DFT results

[a photovoltaic cell's simulation (drift-diffusion, with HSE06's gap and AMSET on r2SCAN's bands)] ThSe₂Br₂ (P-1, #2): light-to-electricity conversion efficiency under the lamp = 0.96 %, FF under lamp light = 71 %, short-circuit current density J_sc normalized to lamp irradiance = 9 mA/W, open-circuit photovoltage under lamp light = 1.52 V
[PBEsol+DMFT at 600 K with a fixed double counting] HfTaC2 (R-3m): smaller of the magnetic-ion shares of the valence and conduction band edge states in DMFT, taken as 0 when no gap exists or a wide band sets it = 0.00 %
[r2SCAN+rVV10] 2H-MoSe2 (P63/mmc): total magnetic moment per atom = 0.00 μ_B/atom
[HSE06] NaBeP (P6₃/mmc, #194): theoretical smallest direct band-gap energy E_g,dir = 2.54 eV
[r2SCAN+U] Ga₄V₂O₉ (C2/m, #12): enthalpy of formation = -2.29 eV per atom
[PBEsol+DMFT at 600 K with a fixed double counting] HfV₂Ga₄ (I4/mmm, #139): smaller of the magnetic-ion shares of the valence and conduction band edge states in DMFT, taken as 0 when no gap exists or a wide band sets it = 0.00 %
[r2SCAN] Ac₂Co₂O₃Se₂ (I4/mmm, #139): enthalpy of formation = -2.17 eV per atom
[r2SCAN] NbVP (Pnma, #62): total magnetic moment per atom = 0.00 μ_B/atom
[r2SCAN] Zr₂Zn(116) (I4/mmm, #139): surface energy γ = 1.79 J m⁻²
[r2SCAN] Ti3O4 (I4/mmm): theoretical electronic band gap = 0.00 eV
[r2SCAN] AgMg2InTe4 (I-42m): shear modulus = 14 GPa, Young modulus = 36 GPa
[PBEsol] Ti₅In₄Al(105) (P4/mmm, #123): WF = 4.35 eV
[r2SCAN+rVV10] BiGeTe₃(0001) (P-31m, #162): ionization potential = 5.25 eV
[r2SCAN+rVV10] alacranite (As₈S₉) (P2/c, #13), (10-2) facet: surface energy γ = 0.20 J m⁻²
[G0W0@HSE06 with spin-orbit coupling] Bi₄O₇ (P-1, #2): signed inversion gap at the G0W0 level (negative when bands are inverted) = 3.03 eV, energy margin of the topological classification (G0W0) = 3.03 eV
[r2SCAN+rVV10] Hg₂Zn₂TeSe₃ (C2, #5): K_0 = 56 GPa
[r2SCAN] half-Heusler MgCuBi (F-43m): relative energy of the ZrBeSi-type structure = 225 meV per atom
[r2SCAN] BaSrCu₂O₄(101) (P4/mmm, #123): surface energy γ = 0.92 J m⁻²
[HSE06] Sn3Se4 (Cmmm): theoretical electronic band gap = 0.00 eV
[the RPA on the bulk modulus (on r2SCAN's orbitals)] zinc-blende MgSe (F-43m): RPA bulk modulus = 51.4 GPa [experiment: MgSe (Fm-3m): bulk modulus = 62.8 GPa (powder, energy-dispersive X-ray diffraction under pressure)]
[diffusion Monte Carlo on cohesion (with LDA's fixed nodes, against r2SCAN)] orthorhombic barium metasilicate: change in cohesive energy on going from DFT to diffusion QMC = -0.02 eV per atom
[HSE06] Au₄Sb₂O₅ (Pnna, #52): theoretical electronic band gap = 2.28 eV
[the RPA on formation and cohesion (on r2SCAN's orbitals)] CaPd₅ (P6/mmm, #191): E_coh (RPA) = 3.57 eV per atom, formation energy from exact exchange plus RPA correlation (EXX+RPA) = -0.337 eV per atom
[r2SCAN] Zr₂Ir₆B (Fm-3m, #225): V/N = 14.6 Å^3/atom